Computed values

| Formula | Space group | Case | Method | Remark | Result | experiment |
|---|---|---|---|---|---|---|
| Ga2In5PSb6 | R3m, no. 160 | -1% biaxial strain in the (0001) plane | vdW-DF2 | - | ΔE vs. the undeformed cell 1.625 meV/atom; mean biaxial stress (tension positive) -0.704 GPa | - |
| SnCdAg2STe3 | Cc, no. 9 | - | PET-OMat-S (machine-learned potential) | - | mean atomic volume 32.2 Å³/atom | - |
| Hf4ZrMn5 | P4/mmm | spins ferromagnetic | PBEsol | doubtful: the run may have ended in a false, metastable or unconverged electronic or spin state | N(E) within ~0.4 eV of E_F 1.369 states/eV per atom; spin polarization around the Fermi energy -27.29 %; maximum site-projected spin moment 0.804 μB | - |
| BaNb2O6 (barium metaniobate) | Pmma, no. 51 | +1.6% biaxial strain in the (010) plane, other dimensions held | MS2 | - | calculated band-gap energy 2.05 eV | unstrained BaNb2O6 (C2221): band gap = 3.77 eV (powder, diffuse reflectance) |
| LiICl2 | P6_3/mmc, no. 194 | at 2 GPa | vdW-DF-cx | - | electron band mass 0.47 m₀ | - |
| Al7Cu4Co | Cmm2, no. 35 | at 4 GPa | r2SCAN | - | mean atomic volume 13.3 Å³/atom | - |
| Pb6IrO | P-31m | - | r2SCAN | - | K_0 43 GPa | - |
| FePt2 | I41/amd | - | r2SCAN | not the ground state | calculated band-gap energy 0.00 eV | - |
| ScNaTe2 | P6_3/mmc, no. 194 | - | evGW@r2SCAN | - | calculated smallest direct gap 3.053 eV | - |
| Sn2Mn2Ca | Fmmm, no. 69 | on the lattice of CaAg2Sn2 | PBEsol+DMFT | - | max. long-lived d moment (PM state) 3.523 μB; largest instantaneous d-electron local moment 3.659 μB | - |
| graphite (C) | P63/mmc | +4.5% shear strain between [11-20] and [0001] | rVV10 | - | ΔE vs. the undeformed cell 0.239 meV/atom; shear stress τ 0.194 GPa | - |
| Re2U | P6_3/mmc, no. 194 | +2% uniaxial strain along [0001] | r2SCAN | doubtful | ΔE vs. the undeformed cell 3.534 meV/atom | - |
| V2NbIr3 | P4/mmm | - | rev-vdW-DF2 | - | formation energy per atom -0.52 eV/atom | - |
| Cu3Au5 | P4/mmm, no. 123 | - | HSEsol | - | N(E) within ~0.2 eV of E_F 0.193 states/eV per atom | - |
| Co4LaNaO8 | F-43m, no. 216 | - | PBEsol | - | mean atomic volume 10.7 Å³/atom | - |
| Ni5VAs | P4/mmm, no. 123 | - | vdW-DF2 | - | N(E) within ~0.2 eV of E_F 1.047 states/eV per atom; spin polarization around the Fermi energy 37.14 %; maximum site-projected spin moment 0.653 μB | - |
| Al4CuRu | C2/m, no. 12 | +3% uniaxial strain along [100], other dimensions held | r2SCAN | - | average nearest-neighbor distance ⟨d_NN⟩ 2.595 angstrom; shortest Cu–X distance (X in the first shell) 2.599 angstrom; distance from copper to the furthest atom in its first coordination sphere 3.171 angstrom | - |
| PdNi3Co4 | P-6m2, no. 187 | - | MACE-MPA-0 (machine-learned potential) | - | formation energy per atom 0.05 eV/atom | - |
| SnCuLiMgSTe3 | P1, no. 1 | - | r2SCANh | - | calculated smallest direct gap 1.417 eV; median energy of optical transitions 5.026 eV | - |
| cubic spinel cadmium indium oxide | - | - | DD-r2SCANH | - | calculated band-gap energy 3.13 eV | - |
| BaAu2Si | P63/mmc | - | r2SCAN | - | mean atomic volume 24.7 Å³/atom | - |
| Al2Ga3InN6 | C222, no. 21 | - | PBEsol | - | lowest zone-centre optic mode frequency (negative when imaginary) 144.6 cm⁻¹; one-third of the trace of the high-frequency dielectric tensor 5.805; direction-averaged n(0) 2.409 | - |
| AuIn3As2S2 | P-4m2 | - | r2SCAN | - | calculated band-gap energy 0.00 eV | - |
| Eu2BiSb2 | Immm | - | N12 | - | N(E) within ~0.2 eV of E_F 1.065 states/eV per atom; spin polarization around the Fermi energy 65.05 %; maximum site-projected spin moment 6.614 μB | - |